{"formula": "Mo₉Ba₄S₂₂", "sg": "Cm, no. 8", "xc": "r²SCAN+rVV10", "mean atomic volume [Å³ per atom]": 21.3}
{"formula": "IrUO₆", "sg": "R3̄, no. 148", "xc": "r²SCAN+U", "mean atomic volume [Å³ per atom]": 14.4}
{"formula": "RhCaGe", "sg": "Pnma, no. 62", "xc": "DFT-r2SCAN", "mean atomic volume [Å³ per atom]": 18.9}
{"formula": "hexagonal ReB2", "sg": "P63/mmc", "lab value": "volume = 9.08 Å³/atom (diffraction)", "xc": "DFT-r2SCAN", "mean atomic volume [Å³ per atom]": 9.1}
{"formula": "As3NS3", "sg": "R3m", "xc": "r²SCAN+D4", "mean atomic volume [Å³ per atom]": 23.3}
{"formula": "Li2PbO2", "sg": "Pmn21", "case": "no spin", "xc": "DFT-r2SCAN", "mean atomic volume [Å³ per atom]": 13.8}
{"formula": "Bi₃Yb₄", "sg": "I4̄3d, no. 220", "case": "no spin", "xc": "r²SCAN+rVV10", "mean atomic volume [Å³ per atom]": 29.9}
{"formula": "Fe3Os2", "sg": "R-3m", "xc": "DFT-r2SCAN", "mean atomic volume [Å³ per atom]": 13.0}
{"formula": "CuSiO2F2", "sg": "Cmcm", "xc": "DFT-r2SCAN", "mean atomic volume [Å³ per atom]": 12.0}
{"formula": "ErAs", "sg": "P6₃/mmc, no. 194", "lab value": "ErAs (Fm-3m): volume = 23.54 Å³/atom (diffraction)", "xc": "DFT-r2SCAN", "mean atomic volume [Å³ per atom]": 24.1}
{"formula": "ordered Ca₃W₀.₅Mo₀.₅O₆", "sg": "P1̄, no. 2", "xc": "DFT-r2SCAN", "mean atomic volume [Å³ per atom]": 12.8}
{"formula": "Cr₂O₄(OH)·H₂O", "sg": "P1, no. 1", "xc": "DFT-r2SCAN", "mean atomic volume [Å³ per atom]": 10.6}
{"formula": "Sn₄ZnCs₂", "sg": "C2, no. 5", "xc": "DFT-PBE", "mean atomic volume [Å³ per atom]": 47.8}
{"formula": "GaLa₂Ge₂", "sg": "Cmcm, no. 63", "xc": "DFT (LDA)", "mean atomic volume [Å³ per atom]": 23.3}
{"formula": "Tl₂PtSr", "sg": "Cmcm, no. 63", "xc": "DFT-PBE", "mean atomic volume [Å³ per atom]": 26.6}
{"formula": "ordered Ga₀.₅Al₀.₅Te", "sg": "Cm, no. 8", "xc": "r²SCAN+D4", "mean atomic volume [Å³ per atom]": 31.3}
{"formula": "Na2ThF6", "sg": "P321", "xc": "PBE0", "mean atomic volume [Å³ per atom]": 13.4}
{"formula": "NbO2", "sg": "P42/mnm", "lab value": "NbO2 (I41/a): volume = 11.59 Å³/atom (diffraction)", "xc": "DFT-r2SCAN", "mean atomic volume [Å³ per atom]": 11.8}
{"formula": "InScSe₂", "sg": "R3̄m, no. 166", "xc": "r²SCAN+rVV10", "mean atomic volume [Å³ per atom]": 25.0}
{"formula": "BeIr₂YB", "sg": "Fdd2, no. 43", "xc": "DFT-PBE", "mean atomic volume [Å³ per atom]": 15.3}
{"formula": "Rb2TaO3F", "sg": "I4mm", "xc": "HSEsol", "mean atomic volume [Å³ per atom]": 16.1}
{"formula": "ScB₃C₃", "sg": "Pm3̄n, no. 223", "xc": "DFT-PBE", "mean atomic volume [Å³ per atom]": 7.5}
{"formula": "CsNaCo4As4", "sg": "P4/mmm", "xc": "DFT-PBEsol", "mean atomic volume [Å³ per atom]": 18.5}
{"formula": "AlZn₆Cd", "sg": "P6̄m2, no. 187", "xc": "DFT-r2SCAN", "mean atomic volume [Å³ per atom]": 15.7}